First-principles data

- Ta2WC3 [P-3m1]: r2SCAN atomic volume 11 Å3/atom
- HfTiSi2 [Pmn21], +2% uniaxial strain along [100]: r2SCAN density of states within about 0.2 eV of the Fermi energy 0.237 states/eV per atom
- zinc-blende CdTe, +0.75% (001) biaxial strain: r2SCAN (remark: without LO-TO splitting) maximum zone-center phonon frequency (no LO-TO splitting) 136 cm⁻¹; vs measured: unstrained CdTe (F-43m): highest zone-centre phonon = 141 cm⁻¹ (Raman scattering)
- antifluorite Mg2Ge: PBEsol bulk modulus K 53 GPa; vs measured: bulk modulus = 54.6 GPa (Voigt average from measured stiffnesses)
- K3LaCl6 [Fm-3m]: PBEsol atomic volume 36 Å3/atom
- YSc2N3 [I4/mmm], +2.4% biaxial strain in the (001) plane, other dimensions held: HSEsol computed VBM–CBM gap 1.0 eV
- ordered Ge0.375Si0.625 [Pmm2], +4.5% (001) biaxial strain: SevenNet-0 (machine-learned potential) strain energy per atom 31.51 meV per atom, average in-plane normal stress (+ tensile, − compressive) 5.003 GPa
- Mn2BiAs [P-6m2]: SevenNet-l3i5 (machine-learned potential) atomic volume 20 Å3/atom
- KCoO2 [Cmme]: LDA a 5.215 angstrom, b 5.217 angstrom, length of lattice vector c 7.726 angstrom, density 4.109 g cm⁻³, nearest-neighbor distance averaged over all atoms 2.010 angstrom, shortest center-to-vertex distance in the O coordination polyhedron 1.725 angstrom; vs measured: KCoO2 (tetragonal, P4/nmm): density = 3.65 g/cm³ (powder, directly measured, not X-ray density)
- TiTaMo4 [P2/m]: r2SCAN a 2.807 angstrom, b 4.454 angstrom, length of lattice vector c 7.709 angstrom, density 10.55 g cm⁻³, nearest-neighbor distance averaged over all atoms 2.707 angstrom, interaxial angle β in the conventional cell 90.03 deg
- ordered Cd0.5Hg0.5I2 [C2/m]: PBE+D3(BJ) Hill-averaged shear modulus GH 7.18 GPa, Hill-averaged Young's modulus 18.97 GPa, Hill-averaged Poisson ratio 0.321
- Hf2Sn2S7Se [Cm], +1% biaxial strain in the (001) plane: LDA (remark: doubtful: the gap is so narrow that the bands may be crossed or inverted) computed VBM–CBM gap 0.1 eV
- Sn2HgSeTe2 [P-3m1]: PET-OMAD-S (machine-learned potential) stiffness matrix element C44 7.62 GPa
- Na2SnMoO6 [R-3]: PBE effective mass of electrons 0.72 mₑ
- FeB-type TiSi, uniaxially strained by -1.2% along [010]: SevenNet-0 (machine-learned potential) atomic volume 15 Å3/atom
- ZrPt2NiGe4 [Pm]: r2SCAN density of states within about 0.2 eV of the Fermi energy 0.456 states/eV per atom
- Sr2Co2O5 [P4/mmm], ferromagnetic configuration: r2SCAN density of states within about 0.2 eV of the Fermi energy 0.401 states/eV per atom, spin polarization around the Fermi energy -79.92 %, maximum spin magnetic moment on a single atom 2.331 μB; vs measured: SrCoO2.5 (Ima2): ordered moment = 3.12 μB (for Co, give or take 0.13, the larger of two, on the octahedral site, at 10 K, by neutron diffraction, on a powder)
- ordered InAs0.75Sb0.25 [Amm2]: HSE06 (remark: doubtful: the step to a band edge, which was taken from another method's bands, may not hold here) computed VBM–CBM gap 0.0 eV
- WReO6 [P4/mmm], under an applied pressure of 8 GPa: PET-OMat-S (machine-learned potential) atomic volume 14 Å3/atom
- SnSi7C8 [Pm]: r2SCAN heat of formation -0.2 eV per atom
- AlB3As4 [P-6m2]: PBE+D3(BJ) heat of formation 0.7 eV per atom
- InGa3TeSe3 [P3m1], +3% (0001) biaxial strain: r2SCAN (remark: doubtful: the gap is so narrow that the bands may be crossed or inverted) computed smallest valence-to-conduction band gap at the same k-point 0.117 eV
- In3ScAl2N6 [P31m], uniaxially strained by -1.6% along [11-20]: PBE (remark: doubtful) one-third of the trace of the high-frequency dielectric tensor 6.468, static refractive index n(0) averaged over directions 2.543
- W3MoSe7Te [Cm]: GFN1-xTB (tight binding) hole effective mass mh* harmonically averaged over directions 1.006 mₑ